Computed values

crystal  space group  system  theory  remark  result  expt.
WLa2O6  P21/c  nitrogen substitutional on oxygen (site 2 of 3), substitution level 1/24  PBEsol  -  calculated gap between filled and empty levels 1.015 eV  -
auricupride (Cu3Au)  -  -  HSE06  -  volume 13.4 Å³ per atom  volume 13.08 Å³/atom (diffraction)
Ni2YMgSi2  P-3m1  -  MACE-MPA-0 (machine-learned potential)  -  shear modulus (Hill average) 62.94 GPa; Young's modulus (Hill average) 157.1 GPa; elastic constant C11 223.6 GPa; elastic constant C12 72.80 GPa; elastic constant C13 46.97 GPa; elastic constant C33 168.3 GPa  -
ZnPdSm  P-62m  -  PBEsol  doubtful  density of states within about 0.2 eV of the Fermi level 3.590 states/eV per atom  -